Computed values

We ran DFT-r2SCAN on chromium antimonate [Cmcm, #63] (remark: not the ground state) and found that its atomic volume is 12 Å³/atom.

When Li₈HfO₆ [R-3, #148] (under biaxial strain of -0.8% in the (0001) plane) is calculated with DFT-PBEsol, the atomic volume is 9 Å³/atom.

We ran DFT-PBE on CdZnSSe [R3m] and found that its atomic volume is 25 Å³/atom.

When Cs2AgTiF6 [Fm-3m] is calculated with DFT-PBEsol, the atomic volume is 17 Å³/atom.

When CdHgSe₂ [P-4m2, #115] (under biaxial strain of +0.5% in the (001) plane) is calculated with Stillinger-Weber (force field), the atomic volume is 28 Å³/atom.

When EuPdTl [Pnma, #62] is calculated with PBE+U, the atomic volume is 26 Å³/atom.

We ran DFT-PBEsol on AgInBi [Imm2, #44] (ε_[010] = +1%, uniaxial) and found that its atomic volume is 24 Å³/atom.

We ran DFT-PBEsol on ZrSiC2 [P3m1] (+1% biaxial strain in the (0001) plane) and found that its atomic volume is 13 Å³/atom.

We ran DFT-PBE on simple cubic antimony and found that its atomic volume is 31 Å³/atom. When it is measured, the volume is 31.55 Å³/atom (diffraction).

We ran MACE-MPA-0 (machine-learned potential) on Nb2O4Se [C2/m] (at 6 GPa) and found that its atomic volume is 21 Å³/atom.

When InVC₂ [R3m, #160] (under biaxial strain of +3% in the (11-20) plane) is calculated with DFT-PBEsol, the atomic volume is 14 Å³/atom.

When VMnFe₄ [P6₃mc, #186] is calculated with SevenNet-0 (machine-learned potential), the atomic volume is 12 Å³/atom.